Compound & Symmetry & System & lab value & Method & Remark & Result \\
\hline
ordered Ba₀.₅Sr₀.₅ZnSi & P-3m1, trigonal & - & - & r²SCAN & - & density 4.503 g/cm³; mean nearest-neighbor separation 2.800 Å; a-axis lattice constant 4.308 Å; unit-cell edge length c 9.450 Å; ⟨d_NN⟩ (Si site, 3-fold coordination) 2.487 Å \\
ordered Sn₀.₅Ge₀.₅S₀.₅Se₀.₅ & Pmmn, orthorhombic & - & - & PBEsol & without LO-TO splitting & highest phonon wavenumber at q = 0 (without LO–TO splitting) 183 cm⁻¹ \\
L12 TiAl3 & Pm-3m & -0.5% biaxial strain in the (001) plane & - & PET-MAD-S 1.6 (machine-learned potential) & - & ΔE vs. the undeformed cell 0.525 meV per atom; average in-plane stress (tensile positive) -1.020 GPa \\
aluminum monoxide (AlO) & Immm, orthorhombic & - & - & LDA & - & average volume per atom 12.1 Å³/atom \\
Pd2Ni4ZnCd5 & I4/mmm & - & - & rev-vdW-DF2 & - & density of states within about 0.4 eV of the Fermi energy 0.431 states/eV per atom \\
Ga2Al2Te3Se3 & Cm & - & - & rVV10 & - & directional harmonic mean hole mass ⟨1/m_h*⟩⁻¹ 0.283 m_0 \\
Mn₂InSbO₆ & R3, rhombohedral & - & - & r²SCAN & not the ground state; doubtful: the gap is so narrow that the bands may be crossed or inverted & theoretical band gap 0.12 eV \\
Cu5As & Cmmm & - & - & r²SCAN & - & average volume per atom 12.3 Å³/atom \\
Ca2PtB & R3m & - & - & rSCAN & - & theoretical band gap 0.00 eV \\
Ni₆SnSb & P-6m2, hexagonal & - & - & optPBE-vdW & - & average volume per atom 13.2 Å³/atom \\
Sc₂Pb & P6₃/mmc, hexagonal & at the lattice parameters of Sc₂Sn & - & LDA & - & density of states within about 0.2 eV of the Fermi energy 1.572 states/eV per atom \\
rutile-type ZrO2 & P42/mnm & - & ZrO2 (phase not stated): band gap 5.8 eV (gate oxide) & LDA & - & theoretical band gap 3.64 eV \\
CaSF & C2/m, monoclinic & - & - & r²SCAN & doubtful & directional harmonic mean hole mass ⟨1/m_h*⟩⁻¹ 1.155 m_0 \\
CsCaLaI₆ & P312, trigonal & - & - & PET-MAD-S 1.6 (machine-learned potential) & - & bulk modulus 8 GPa \\
Li₃ReO₄ & I-42m, tetragonal & P = 10 GPa & - & HSE06 & - & theoretical smallest direct gap 1.755 eV \\
CsAgAsCl₆ & C2, monoclinic & - & - & HSE03 & without LO-TO splitting & highest phonon wavenumber at q = 0 (without LO–TO splitting) 321 cm⁻¹ \\
Rb₂NaZrOF₅ & I4mm, tetragonal & - & - & sX-LDA & - & theoretical smallest direct gap 6.803 eV \\
CaPt3Cu2 & P6/mmm & on the lattice of BaPt3Cu2 & - & r²SCAN & doubtful & density of states within about 0.2 eV of the Fermi energy 0.576 states/eV per atom \\
ScBr₂Cl & P1, triclinic & - & - & r²SCAN+D3(BJ) & - & mean interatomic distance between chlorine and its 2 nearest neighbouring atoms 2.496 Å \\
Ba3SSe2 & Immm & - & - & PBEsol & - & lowest optical phonon frequency at Γ (imaginary shown as negative) 69.30 cm⁻¹; average high-frequency dielectric constant 5.341; directionally averaged long-wavelength refractive index 2.311 \\
SrPd₂SiP & I4mm, tetragonal & at the lattice parameters of SrPd₂GeP & - & r²SCAN & - & density of states within about 0.2 eV of the Fermi energy 0.419 states/eV per atom \\
Y₂LuAlO₆ & R-3, rhombohedral & - & - & PBEsol & - & average high-frequency dielectric constant 4.326; directionally averaged long-wavelength refractive index 2.080; n_e − n_o -0.148 \\
AlSbSiS & P3m1, trigonal & - & - & r²SCAN+D3(BJ) & without LO-TO splitting & highest phonon wavenumber at q = 0 (without LO–TO splitting) 493 cm⁻¹ \\
CsKLi₂ZrSe₄ & P2, monoclinic & - & - & PET-MAD-S 1.6 (machine-learned potential) & - & average volume per atom 31.0 Å³/atom \\
La₄SeS₃Cl₄ & Pm, monoclinic & - & - & HSE06 & - & theoretical band gap 2.48 eV \\
CO2 & P42/mnm & at 2 GPa & CO2 (alpha-CO2 (cubic), Pa-3): highest zone-centre phonon 2344 cm⁻¹ (film, 65 K, infrared transmission spectroscopy) & HSE06+D3 & without LO-TO splitting & highest phonon wavenumber at q = 0 (without LO–TO splitting) 2436 cm⁻¹ \\
Tl₃VSe₄ & I-43m, cubic & under biaxial strain of +4.5% in the (111) plane & - & r²SCAN & - & average volume per atom 31.2 Å³/atom \\
ZrVRu₂ & P4/mmm, tetragonal & - & - & LDA & - & average volume per atom 14.8 Å³/atom \\
Hg₂Mg₄SeTe₅ & P3m1, trigonal & +1.6% axial strain along [11-20] at fixed cross-section & - & r²SCAN & - & lowest optical phonon frequency at Γ (imaginary shown as negative) 16.10 cm⁻¹ \\
digallium pentatelluride (Ga₂Te₅) & I4/m, tetragonal & under uniaxial strain of +1.2% in the [001] direction & - & r²SCAN & without LO-TO splitting & highest phonon wavenumber at q = 0 (without LO–TO splitting) 231 cm⁻¹ \\
Na₂SrPbI₆ & R3, rhombohedral & - & - & PBEsol & - & theoretical band gap 3.32 eV \\
Na2LiTaS4 & P-42m & -1% uniaxial strain along [100] & - & PBEsol & - & lowest optical phonon frequency at Γ (imaginary shown as negative) 38.62 cm⁻¹ \\